First-principles data

trigonal ordered Mg1.5Hg0.5MnTe3 [P3m1, #156] by r²SCAN (remark: not the ground state) → maximum atom-resolved spin moment 4.598 Bohr magnetons
Cs2MoOF5 [I4mm] by r²SCAN → maximum atom-resolved spin moment 0.534 Bohr magnetons
PuCl3 [P63/m], +3% biaxial strain in the (0001) plane by r²SCAN → maximum atom-resolved spin moment 4.800 Bohr magnetons, strain-induced change in total energy 6.343 meV/atom, mean in-plane stress (negative in compression) 1.248 GPa
rhombohedral KFeO3 [R3, #146] by PBEsol+SOC → maximum atom-resolved spin moment 2.100 Bohr magnetons, largest orbital moment magnitude on any atom 0.002 Bohr magnetons
trigonal BaFeZnF6 [P312, #149] by rMS-RPBEl → maximum atom-resolved spin moment 3.715 Bohr magnetons
trigonal SrRuTeO6 [P312, #149], [0001] axis strained uniaxially by -0.8% by mBJ → maximum atom-resolved spin moment 1.550 Bohr magnetons
hexagonal Nd2AuZnSi2 [P-6m2, #187], under 6 GPa pressure by HSE03 (remark: doubtful: the run may have ended in a false, metastable or unconverged electronic or spin state) → maximum atom-resolved spin moment 3.480 Bohr magnetons
PdNiBr6 [R-3] by LDA+U (remark: not the ground state) → maximum atom-resolved spin moment 1.540 Bohr magnetons
GeCu2O4 [C2/c], +1.2% uniaxial strain along [100] by PBEsol → maximum atom-resolved spin moment 0.563 Bohr magnetons, strain-induced change in total energy 1.053 meV/atom, uniaxial stress (tension positive) 2.582 GPa; vs measured: unstrained GeCu2O4 (I41/amd): ordered moment 0.89 μB (for Cu, 2 K, neutron powder diffraction)
cubic Ni2GeO4 [Fd-3m, #227] by HSE12s → maximum atom-resolved spin moment 1.793 Bohr magnetons; vs measured: ordered moment 2.2 μB (cubic, for Ni, 4.2 K)
rhombohedral BaVO2 [R-3m, #166] by HSE06 (remark: not the ground state) → maximum atom-resolved spin moment 2.398 Bohr magnetons
CaVZnF6 [P312], +2.4% biaxial strain in the (0001) plane by r²SCAN → maximum atom-resolved spin moment 2.435 Bohr magnetons, strain-induced change in total energy 4.416 meV/atom, mean in-plane stress (negative in compression) 2.266 GPa
cubic MnTe [F-43m, #216] by TPSS (remark: not the ground state) → maximum atom-resolved spin moment 4.361 Bohr magnetons; vs measured: MnTe (NiAs type, P63/mmc): ordered moment 5 μB (for Mn)
monoclinic Pb4ZnCuO6 [C2/m, #12] by HSE06 → maximum atom-resolved spin moment 0.628 Bohr magnetons
cubic TiNi3 [Pm-3m, #221], with the lattice vectors of TiIr3 by LDA → maximum atom-resolved spin moment 0.000 Bohr magnetons
rhombohedral GdScO2 [R-3m, #166], under 12 GPa pressure by HISS → maximum atom-resolved spin moment 6.923 Bohr magnetons
rhombohedral NiPtF6 [R-3, #148], +1.5% biaxial strain in (10-10), no Poisson relaxation by PBEsol → maximum atom-resolved spin moment 1.611 Bohr magnetons, strain-induced change in total energy 2.141 meV/atom, mean in-plane stress (negative in compression) 1.853 GPa
wolframite-type NiMoO4, -2% biaxial strain parallel to (010) by PBEsol (remark: not the ground state) → maximum atom-resolved spin moment 1.463 Bohr magnetons, strain-induced change in total energy 7.480 meV/atom, mean in-plane stress (negative in compression) -5.941 GPa; vs measured: unstrained NiMoO4 (C2/m): ordered moment 1.45 μB (for Ni, 1.5 K, neutron powder diffraction)
orthorhombic MgVO3 [Cmcm, #63] by LDA → maximum atom-resolved spin moment 1.102 Bohr magnetons
cubic MnTiF6 [Fm-3m, #225], [111] axis strained uniaxially by -2% by PBEsol → maximum atom-resolved spin moment 4.299 Bohr magnetons, strain-induced change in total energy 0.786 meV/atom, uniaxial stress (tension positive) -0.805 GPa
ilmenite-type MnNiO3, -3% biaxial strain in (0001), no Poisson relaxation by optB88-vdW+U → maximum atom-resolved spin moment 2.841 Bohr magnetons; vs measured: unstrained MnNiO3 (R-3): ordered moment 2.2 μB (for Mn, neutron diffraction)
cubic Cs2KMoBr6 [Fm-3m, #225] by r2SCAN+D3(BJ)-ATM → maximum atom-resolved spin moment 2.384 Bohr magnetons
monoclinic NiGa2S4 [C2/m, #12], [010] axis strained uniaxially by -3% by optB88-vdW+U → maximum atom-resolved spin moment 1.575 Bohr magnetons
monoclinic CdMn4Se4Te [Cm, #8], with the lattice vectors of CdZn4Se4Te by r²SCAN → maximum atom-resolved spin moment 4.415 Bohr magnetons
hexagonal VTe2 [P-6m2, #187], +2% biaxial strain parallel to (0001) by LDA → maximum atom-resolved spin moment 1.098 Bohr magnetons
monoclinic CuCl3 [C2/m, #12], [001] axis strained uniaxially by -3.6% by PBEsol+D3(BJ) → maximum atom-resolved spin moment 0.639 Bohr magnetons
orthorhombic CoPt3O6 [Cmmm, #65], under 8 GPa pressure by AM05+U+SOC (remark: not the ground state) → maximum atom-resolved spin moment 2.768 Bohr magnetons, largest orbital moment magnitude on any atom 0.249 Bohr magnetons
rhombohedral EuOH [R-3m, #166], -4.5% biaxial strain parallel to (0001) by HSE06 → maximum atom-resolved spin moment 5.929 Bohr magnetons
NiSnF6 [R-3], at 5 GPa by HSEsol → maximum atom-resolved spin moment 1.792 Bohr magnetons
trigonal RbNiSbF6 [P3, #143] by PBEsol0 → maximum atom-resolved spin moment 1.771 Bohr magnetons
cubic YCrF6 [Fm-3m, #225] by HSE06 → maximum atom-resolved spin moment 2.853 Bohr magnetons
tetragonal Cs2SrMnI2Br4 [I4/mmm, #139] by LDA (VWN) → maximum atom-resolved spin moment 4.428 Bohr magnetons